Calculated properties

We ran DFT-PBEsol on HfZrN2 [P3m1] and found that its lattice parameter a is 3.141 Å, its c-axis length is 21.66 Å, its density is 10.69 g/cm3, its nearest-neighbor distance averaged over all atoms is 2.256 Å, its minimum first-shell coordination distance d_min of Hf is 2.243 Å and its maximum distance from Hf to its first-shell neighbors is 2.261 Å.
When TiCo [Pm-3m] is calculated with DFT-PBEsol, the lattice parameter a is 2.937 Å, the density is 7.002 g/cm3, the nearest-neighbor distance averaged over all atoms is 2.543 Å, the minimum first-shell coordination distance d_min of Co is 2.543 Å and the maximum distance from Co to its first-shell neighbors is 2.543 Å. In experiments on it, a = 2.994 Å (cubic).
We ran DFT-PBEsol on orthorhombic TiNb2HfO8 [#35] (-1.5% uniaxial deformation along [001]) and found that its lattice parameter a is 6.768 Å, its b-axis length is 6.765 Å, its c-axis length is 6.034 Å, its density is 6.493 g/cm3, its nearest-neighbor distance averaged over all atoms is 2.009 Å and its minimum first-shell coordination distance d_min of Hf is 2.063 Å.
We ran rev-vdW-DF2 on trigonal ScGe2SbTe5 [#156] and found that its lattice parameter a is 4.214 Å, its c-axis length is 17.06 Å, its density is 6.011 g/cm3, its nearest-neighbor distance averaged over all atoms is 2.932 Å, its minimum first-shell coordination distance d_min of Sc is 2.887 Å and its maximum distance from Sc to its first-shell neighbors is 3.016 Å.
When monoclinic V2Na4O7 [#12] is calculated with PBE+U, the lattice parameter a is 9.884 Å, the b-axis length is 5.883 Å, the c-axis length is 6.741 Å and the conventional-cell β is 97.30 degrees.
When monoclinic Zn2Hg2SeTe3 [#6] (biaxially strained by -2% in the (001) plane) is calculated with DFT-PBE, the lattice parameter a is 7.567 Å, the b-axis length is 4.360 Å, the c-axis length is 15.01 Å, the density is 6.761 g/cm3, the nearest-neighbor distance averaged over all atoms is 2.642 Å and the minimum first-shell coordination distance d_min of Zn is 2.477 Å.
When B2 InRh is calculated with DFT-PBE, the lattice parameter a is 3.239 Å, the density is 10.64 g/cm3 and the nearest-neighbor distance averaged over all atoms is 2.805 Å. In the lab, it shows a = 3.2 Å (CsCl type (B2)).
When monoclinic NbSiC2 [#6] (biaxially strained by +1.2% in the (001) plane) is calculated with DFT-r2SCAN, the lattice parameter a is 6.002 Å, the b-axis length is 3.247 Å, the c-axis length is 12.50 Å, the density is 4.942 g/cm3, the nearest-neighbor distance averaged over all atoms is 1.936 Å and the minimum first-shell coordination distance d_min of Nb is 2.036 Å.
We ran r2SCAN+D3(BJ) on AlB3N4 [Imm2] and found that its lattice parameter a is 2.633 Å, its b-axis length is 12.81 Å, its c-axis length is 4.692 Å, its density is 2.423 g/cm3 and its nearest-neighbor distance averaged over all atoms is 1.495 Å.
We ran DFT-r2SCAN on Ag3Sb [Pmm2] (-2% uniaxial strain along [001]) and found that its lattice parameter a is 3.332 Å, its b-axis length is 4.703 Å, its c-axis length is 5.017 Å, its density is 9.406 g/cm3, its nearest-neighbor distance averaged over all atoms is 2.920 Å and its minimum first-shell coordination distance d_min of Ag is 2.903 Å. In experiments on Ag3Sb (Pmm2), a = 3.008, b = 4.828, c = 5.214 Å (diffraction, on the paper's own axes). In experiments on unstrained Ag3Sb (dyscrasite, Pmm2), the density is 9.75 g/cm³ (X-ray density from cell).
When rhombohedral Fe2BiTiO6 [#146] is calculated with DFT-PBEsol (remark: not the ground state), the lattice parameter a is 5.295 Å, the c-axis length is 14.19 Å, the density is 6.717 g/cm3 and the nearest-neighbor distance averaged over all atoms is 1.979 Å.
We ran DFT-PBE on rhombohedral NbTaNa2O6 [#146] (biaxially strained by +2% in the (0001) plane) and found that its lattice parameter a is 5.484 Å, its c-axis length is 15.71 Å, its density is 5.063 g/cm3, its nearest-neighbor distance averaged over all atoms is 2.021 Å, its minimum first-shell coordination distance d_min of Nb is 1.917 Å and its maximum distance from Nb to its first-shell neighbors is 2.155 Å.
We ran DFT-PBEsol on rhombohedral Al3InP2As2 [#160] (external pressure of 4 GPa) and found that its lattice parameter a is 3.950 Å, its c-axis length is 77.35 Å, its density is 3.884 g/cm3, its nearest-neighbor distance averaged over all atoms is 2.379 Å, its minimum first-shell coordination distance d_min of In is 2.464 Å and its maximum distance from In to its first-shell neighbors is 2.579 Å.
We ran PBE+U on tetragonal BiFe2LiO4 [#129] and found that its lattice parameter a is 7.015 Å and its c-axis length is 4.551 Å.
When rhombohedral Sb [R-3m] (+2% biaxial strain in the (0001) plane) is calculated with DFT-PBE, the lattice parameter a is 4.467 Å, the c-axis length is 11.24 Å, the density is 6.247 g/cm3, the nearest-neighbor distance averaged over all atoms is 2.980 Å, the minimum first-shell coordination distance d_min of Sb is 2.980 Å and the maximum distance from Sb to its first-shell neighbors is 2.980 Å. Experimentally, unstrained Sb (R-3m) has a = 4.308, c = 11.274 Å (301 K, X-ray diffraction). Experimentally, unstrained Sb (hexagonal, R-3m) has a density of 6.69 g/cm³ (293 K).
When tetragonal SnGeSi14 [#111] (+3% uniaxial deformation along [001]) is calculated with DFT-r2SCAN, the lattice parameter a is 5.478 Å, the c-axis length is 11.37 Å, the density is 2.844 g/cm3, the nearest-neighbor distance averaged over all atoms is 2.391 Å, the minimum first-shell coordination distance d_min of Si is 2.375 Å and the maximum distance from Si to its first-shell neighbors is 2.543 Å.